| Compound | Symmetry | Case | Theory | Remark | Volume per atom [Å³/atom] | measured |
|---|---|---|---|---|---|---|
| RuSe₂ | P3̄m1 | - | r2SCAN+D3(BJ)-ATM | - | 19.4 | RuSe2 (Pa-3): volume 17.41 Å³/atom (diffraction) |
| fcc Co | - | - | DFT (LDA) | doubtful | 9.6 | volume 11.17 Å³/atom (diffraction) |
| Pt₂Si | Fm3̄m | - | DFT-r2SCAN | - | 15.4 | Pt2Si (I4/mmm): volume 15.49 Å³/atom (diffraction) |
| rhombohedral AlLaO₃ | R3̄c | ε_biax = +0.8% in the (0001) plane | optB88-vdW | - | 11.3 | unstrained AlLaO3 (R-3c): volume 11.05 Å³/atom (diffraction) |
| TaP | P-6m2 | - | SevenNet-0 (machine-learned potential) | - | 15.9 | - |
| manganochromite (Cr₂MnO₄) | - | - | DFT-PBEsol | - | 10.3 | volume 10.72 Å³/atom (diffraction) |
| Ni₂LaGe₂ | I4/mmm | - | PET-OMat-S (machine-learned potential) | - | 17.5 | - |
| Al₂PAs | P4̄m2 | - | DFT-PBEsol | - | 21.7 | - |